Computed values

ThNbAsH (space group P4/nmm, #129) by r²SCAN -> formation energy -0.82 eV per atom
W2Os4GaSb (space group P4/mmm, #123), along: 0 0 1 by r²SCAN -> ideal tensile strength along c 36.3 GPa, tensile strain at the peak stress 40 %
Mn3Pt4Ga (space group P4/mmm, #123) by GGA-PBE -> volume 14.7 Å³ per atom
LiRhTiO4 (space group Pmc21, #26), NM calculation by r²SCAN -> density 5.10 g/cm³, cohesive energy 5.51 eV/atom [experimental value: LiRhTiO4 (spinel, Fd-3m): density = 4.94 g/cm³ (X-ray)]
K3NiO2 (space group P42/mnm, #136) by r²SCAN -> density 2.74 g/cm³, energy above competing phases -25 meV/atom, cohesive energy 3.31 eV/atom
B2 MgAu (space group Pm-3m, #221) by r²SCAN -> energy given off on taking up N2 1.57 eV per molecule, mass that the first step takes up as N2 2.8 %
LiOH (space group Ama2) by HSE06 -> volume 7.7 Å³ per atom [experimental value: LiOH (P4/nmm): volume = 9.08 Å³/atom (diffraction)]
AgGaSiSe4 (space group Pc, #7) by HSE06 -> calculated band gap 2.77 eV [experimental value: AgGaSiSe4 (orthorhombic): band gap = 2.42 eV (100 K)]
Ra2BaPtPo2 (space group P-3m1, #164), compare: mixture by PBEsol against the same mixture -> energy in PBEsol above the mixture of its competing phases 98 meV per atom
perovskite sodium manganese trifluoride by GGA-PBE -> volume 13.2 Å³ per atom [experimental value: volume = 12.76 Å³/atom (diffraction)]
HgAl2Se4 (space group I-42m, #121) by HSEsol -> formation energy -0.82 eV per atom
palladium trichloride (PdCl3) (space group C2/m, #12) by r2SCAN+rVV10 -> volume 21.6 Å³ per atom